| formula | symmetry | system | experiment | theory | remark | result |
|---|---|---|---|---|---|---|
| monoclinic LuScTl₂Se₄ | P2/m | - | - | r²SCAN | - | bulk modulus B_0 47 GPa |
| tetragonal LaNd₂SnO | P4/mmm | - | - | PBEsol+SOC | doubtful: the cells may be in different spin or electronic states, so their differences needn't come from the stated change | magnetic moment per atom 1.57 μ_B/atom |
| trigonal BaPbZn₂O₂S₂ | P3m1 | - | - | rev-vdW-DF2 | - | electron effective mass m* 0.27 m_0 |
| phi-AgIn2 | I4/mcm | +1.5% uniaxial strain along [110], other dimensions held | - | HSEsol | - | density of states within about 0.2 eV of the Fermi energy 0.305 states/eV per atom; E_strain 1.077 meV per atom; uniaxial normal stress (compression negative) 0.972 GPa |
| trigonal TaWCN | P3m1 | - | - | r²SCAN | - | calculated bandgap energy 0.00 eV |
| tetragonal Sn₂NbPbO₆ | P4mm | - | - | MACE-MPA-0 (machine-learned potential) | - | minimum optical phonon frequency ω_min at the Γ point (imaginary modes negative) -128.9 cm-1 |
| tetragonal NbWCo₈ | P4/m | - | - | MACE-MPA-0 (machine-learned potential) | - | shear modulus (VRH average) 108.3 GPa; Hill-averaged Young's modulus 279.8 GPa; elastic tensor component C11 352.6 GPa; elastic tensor component C12 154.7 GPa; elastic tensor component C13 174.0 GPa; elastic tensor component C33 306.5 GPa |
| CaCu4In | F-43m | at 6 GPa | - | HSE06 | - | calculated bandgap energy 0.00 eV |
| NaHg | Cmcm | at 2 GPa | NaHg (Cmcm): a = 7.19, b = 10.79, c = 5.21 Å (diffraction, on the paper's own axes) | PBEsol | - | unit-cell parameter a 6.481 Å; b-axis length 10.89 Å; unit-cell edge length c 5.086 Å; density ρ 8.276 g cm⁻³; mean nearest-neighbor separation 3.107 Å; distance from sodium to the closest atom in its first coordination shell 3.107 Å |
| monoclinic C₈H₆S₂ | P2₁/c | uniaxial [001] strain of -1.5% | unstrained C8H6S2 (P21/c): volume = 11.96 Å³/atom (173 K, diffraction) | r2SCAN+D3(BJ) | - | atomic volume 11.4 A^3/atom |
| WMn2AlB4 | Pmmm | on the lattice of CrMn2AlB4 | - | PBEsol | - | bulk modulus B_0 348 GPa |
| orthorhombic Co₆GaAl₅ | Cmmm | - | - | r²SCAN | - | formation energy -0.48 eV per atom |